First-principles data

| formula | symmetry | theory | result | experiment |
|---|---|---|---|---|
| Au₃IBr | Cmcm | DFT-r2SCAN | calculated least direct gap 1.84 eV | - |
| NaLiPdH₄ | Pmmm | DFT-HSE06 | calculated least direct gap 1.55 eV; density 2.94 g/cm³; energy above competing phases 19 meV/atom | - |
| W₃Se₂Br₁₂ | C2/m | DFT-HSE06 | calculated least direct gap 1.11 eV | - |
| SbB₃S₆ | Cc | DFT-HSE06 | calculated least direct gap 3.16 eV | - |
| Ba₂TaBN₄ | I4̄ | DFT-HSE06 | calculated least direct gap 3.03 eV | - |
| Cs₂AgFeF₆ | P4/mmm | r2SCAN+U | calculated least direct gap 1.40 eV | - |
| CsAuTe | I4/mmm | HSEsol | calculated least direct gap 2.30 eV; density 5.10 g/cm³; energy above competing phases 90 meV/atom | - |
| TlNbOCl4 | C2 | DFT-HSE06 | calculated least direct gap 2.97 eV | - |
| PdTeI₄ | P2₁/c | DFT-HSE06 | calculated least direct gap 1.08 eV | - |
| SiB₆O₁₁ | C2 | DFT-r2SCAN | calculated least direct gap 7.11 eV | - |
| Hg₂Cl | R3̄m | r2SCAN+D3 | calculated least direct gap 1.50 eV | - |
| Sr₂RhH₅ | I4mm | DFT-HSE06 | calculated least direct gap 1.29 eV | - |
| KCuF₂ | I4₁/amd | DFT-HSE06 | calculated least direct gap 3.68 eV; density 3.36 g/cm³; energy above competing phases 188 meV/atom | - |
| Be(OH)2 | P212121 | DFT-HSE06 | calculated least direct gap 7.54 eV | - |
| MgAgP | F4̄3m | DFT-r2SCAN | calculated least direct gap 0.47 eV | - |
| NiAs-type MgO | P6₃/mmc | r2SCAN+U | calculated least direct gap 5.34 eV | MgO (Fm-3m): band gap 8.0 eV (probably optical gap) |
| Rb₂SiF₆ | P3̄m1 | DFT-HSE06 | calculated least direct gap 9.69 eV | - |
| Rb2AgPS4 | P-1 | DFT-HSE06 | calculated least direct gap 3.52 eV | band gap 2.6 eV (298 K, diffuse reflectance) |
| ordered Rb₀.₅Li₀.₅PO₃ | C2 | DFT-HSE06 | calculated least direct gap 7.50 eV | - |
| Hf₄Nb₂O₁₃ | P1 | DFT-HSE06 | calculated least direct gap 3.87 eV | - |
| Cs₃CuF₆ | C2/m | DFT-PBE | calculated least direct gap 1.37 eV | - |
| KH2PO4 | Fdd2 | DFT-r2SCAN | calculated least direct gap 6.27 eV | KH2PO4 (I-42d): band gap 6.95 eV (298 K) |
| MgZnBe2Se4 | I-42m | r2SCANh | calculated least direct gap 3.79 eV; density 4.25 g/cm³; energy above competing phases 58 meV/atom | - |
| CsLi₂Bi | Fm3̄m | DFT-HSE06 | calculated least direct gap 1.09 eV | - |
| NaAgZr₂F₁₁ | P1̄ | DFT-r2SCAN | calculated least direct gap 1.18 eV | - |
| AuGaTe₂ | I4̄2d | DFT-HSE06 | calculated least direct gap 0.28 eV | - |
| Mn₂ThO₆ | P3̄1m | DFT-r2SCAN | calculated least direct gap 2.64 eV | - |
| LaN | Pnma | DFT-HSE06 | calculated least direct gap 0.88 eV | - |
| FeNbO4 | I41md | DFT-HSE06 | calculated least direct gap 3.48 eV | FeNbO4 (alloy, Pbcn): band gap 2.08 eV (photoelectrochemical spectral response) |
| LiBC2O6 | I-42d | DFT-HSE06 | calculated least direct gap 7.27 eV; density 2.25 g/cm³; energy above competing phases 159 meV/atom | - |
| SrAgP | P6₃/mmc | DFT-HSE06 | calculated least direct gap 0.89 eV | - |
| Na₂CoP₂O₇ | C2/c | DFT-r2SCAN | calculated least direct gap 1.81 eV | - |